DFT results

At the GGA-PBE level, Sc2BN3 [P63mc] shows a mean electron effective mass of 0.37 electron masses.
According to SevenNet-l3i5 (machine-learned potential), HfCrN2 (hafnium chromium nitride) [P-6m2] has a formation energy of -0.80 eV per atom.
At the PET-OMat-S (machine-learned potential) level, InGaAlP3 [P3m1] shows a formation energy of -0.40 eV per atom.
At the GFN1-xTB (tight binding) level, WMoSe4 [C2/m] (-4.5% uniaxial strain along [010]) (remark: doubtful) shows a mean electron effective mass of 0.67 electron masses.
According to GGA-PBEsol, AuGa2 intermetallic [P-3m1] has a density of 10.76 g/cm³, a mean distance to the nearest neighbour of 2.670 Å, a lattice constant a of 3.182 Å, a lattice constant c of 5.921 Å and a mean distance from the Ga site to its 12 nearest neighbours of 2.946 Å.
At the PET-OMAD-S (machine-learned potential) level, PbCdSeTe [P3m1] (remark: without LO-TO splitting) shows a highest zone-center phonon frequency of 166 cm⁻¹.
According to SevenNet-l3i5 (machine-learned potential), CuSe (copper selenide) [Fm-3m] has a formation energy of -0.06 eV per atom. Measurements on CuSe (P63/mmc) find a formation enthalpy of -39.6 kJ/mol (at 298 K, by calorimetry).
According to revTPSS, TiMoAl intermetallic [P3m1] has a density of states within about 0.2 eV of the Fermi level of 0.747 states/eV per atom and a mean Fermi velocity of 3.152 10⁵ m/s.